Computed values

| compound | symmetry | case | theory | remark | result | experiment |
|---|---|---|---|---|---|---|
| Pd2HfGa | Fm-3m | - | revTPSS | - | mean atomic volume 15.9 A^3/atom | - |
| EuF2 (europium difluoride) | Fm-3m | - | PBE0 | - | isotropic shear modulus 32.4 GPa; isotropic Young's modulus 84.2 GPa; aggregate Poisson's ratio 0.300; stiffness matrix element C11 119 GPa; stiffness matrix element C12 45.5 GPa; stiffness matrix element C13 45.5 GPa | shear modulus = 30.81 GPa (fluorite, 300 K, Hill average, ultrasonic pulse), Poisson's ratio = 0.294 (fluorite, single crystal, 300 K, Hill average of single-crystal constants, ultrasonic pulse), C11 = 121.6 GPa (fluorite, single crystal, 77 K, ultrasonic), C12 = 50.1 GPa (fluorite, single crystal, 77 K, ultrasonic) |
| spinel-type mercuric potassium cyanide | - | - | optB88-vdW | - | lattice constant a 12.765 Å | a = 12.76 Å (spinel) |
| B20 manganese monosilicide | - | - | GGA-PBEsol | - | lattice constant a 4.470 Å | a = 4.556 Å (B20 cubic, 300 K) |
| Bi2ZnB2O7 | Pba2 | - | vdW-DF2 | - | stiffness matrix element C33 157 GPa; stiffness matrix element C44 50.8 GPa; stiffness matrix element C66 43.5 GPa | - |
| α-Li2IrO3 | C2/m | - | r2SCANh | - | calculated energy band gap 1.35 eV | band gap = 0.34 eV (optical conductivity onset) |
| L21 Ru2MnSi | - | - | vdW-DF2 | - | mean atomic volume 13.8 A^3/atom | - |
| perovskite holmium cobaltite | - | - | HSE06+D3 | - | lattice constant a 5.335 Å; b 7.266 Å; cell length c 5.060 Å | a = 5.416, b = 7.375, c = 5.144 Å (diffraction, on the paper's own axes) |
| tetragonal BiOCl | P4/nmm | - | HSE06+D3 | - | calculated energy band gap 3.61 eV | band gap = 3.19 eV (indirect) |
| half-Heusler LiCdP | - | based on the r2SCAN crystal structure | HSE | - | calculated energy band gap 1.41 eV | band gap = 1.3 eV (half-Heusler) |
| OsO2 (osmium dioxide) | P42/mnm | - | LDA | - | mean atomic volume 10.3 A^3/atom | volume = 10.75 Å³/atom (diffraction) |
| bixbyite In2O3 | Ia-3 | - | HSE06+D3 | of the electrons alone, at long wavelengths | refractive index 1.99; n_max − n_min 0.000 | refractive index = 2.093 (at 589.3 nm, minimum-deviation prism) |
| rock-salt lanthanum nitride | - | - | vdW-DF3-opt2 | - | formation energy -1.49 eV/atom | formation enthalpy = -302 kJ/mol, or -1.57 eV/atom (rock salt) |
| orthoferrite ytterbium ferrite | - | - | r²SCAN | - | lattice constant a 5.562 Å; b 7.538 Å; cell length c 5.220 Å | a = 5.557, b = 7.57, c = 5.231 Å (powder XRD, on the paper's own axes) |
| scandium aluminate perovskite | - | - | rev-vdW-DF2 | - | formation energy -3.48 eV/atom | - |
| α-alane | - | - | HSE | - | calculated energy band gap 3.52 eV | optical gap = 3.72 eV (powder, UV-vis diffuse reflectance absorption edge) |
| scheelite-type barium molybdate | I41/a | r2SCAN-D4 optimized structure | r²SCAN | of the electrons alone, at long wavelengths | refractive index 1.84; n_max − n_min 0.00603 | - |
| γ-cuprous bromide | - | - | PET-OMat, harmonic, on a structure that the potential relaxed and DFT didn't | without LO-TO splitting | highest optical phonon frequency at Γ 124 1/cm | highest zone-centre phonon = 135 cm⁻¹ (77 K, inelastic neutron scattering) |
| MAX-phase Ti2AlN | - | - | revPBE+D3 | - | lattice constant a 2.936 Å; cell length c 13.412 Å | a = 2.999, c = 13.65 Å |
| CeNiC2 | Amm2 | - | PBE+D3 | - | spin moment at the Ce site 0.30 μB | ordered moment = 0.25 μB (orthorhombic CeNiC2 type, for Ce, neutron diffraction) |
| β-disodium disulfide | P63/mmc | - | PET-MAD (a learned potential that was trained on r2SCAN), at its own relaxed structure and not DFT's | - | mean atomic volume 21.9 A^3/atom | Na2S2 (R-3m): volume = 26.23 Å³/atom (diffraction) |
| Li2In2SiSe6 | Cc | - | BEEF-vdW | - | lattice constant a 12.936 Å; b 7.514 Å; cell length c 12.888 Å; beta 109.87 deg | a = 12.621, b = 7.379, c = 12.58 Å (single crystal, 296 K, single-crystal diffraction, on the paper's own axes) |
| Cu2MgSiS4 | Pmn21 | - | PBE0 | - | mean atomic volume 18.9 A^3/atom | volume = 18.83 Å³/atom (293 K, diffraction) |
| spinel cadmium chromite | - | - | PBE+U | the highest of several | ωLO(q → 0) 636 1/cm | - |
| CaTaO2N (calcium tantalum oxynitride) | Pmc21 | - | rVV10 | - | calculated energy band gap 1.71 eV | CaTaO2N (alloy, Pnma): band gap = 2.44 eV |
| holmium orthoferrite perovskite | - | - | revPBE | - | lattice constant a 5.668 Å; b 7.704 Å; cell length c 5.300 Å | a = 5.283, b = 5.591, c = 7.61 Å (orthorhombic GdFeO3-type perovskite, 300 K, Pbnm setting, powder XRD, on the paper's own axes) |
| perovskite samarium scandate | - | - | r2SCANh | - | isotropic shear modulus 91.9 GPa; isotropic Young's modulus 236 GPa; aggregate Poisson's ratio 0.283; stiffness matrix element C11 321 GPa; stiffness matrix element C12 124 GPa; stiffness matrix element C13 134 GPa | - |
| Sr2Bi2O5 | Pnma | based on the r2SCAN crystal structure | r2SCANh | - | calculated energy band gap 3.26 eV | - |
| high-temperature Ru2Ge3 | - | based on the r2SCAN crystal structure | PBEsol with its own U and V | with U alone | calculated energy band gap 0.21 eV | band gap = 0.34 eV (high-temperature, thermal gap) |
| C40 chromium disilicide | - | - | rev-vdW-DF2 | - | mean atomic volume 11.8 A^3/atom | volume = 12.02 Å³/atom (diffraction) |
| Na2CdGe2Se6 | Cc | - | GGA-PBE | - | calculated energy band gap 1.40 eV | - |
| perovskite potassium nickel trifluoride | Pm-3m | - | rev-vdW-DF2 | - | mean atomic volume 12.9 A^3/atom | - |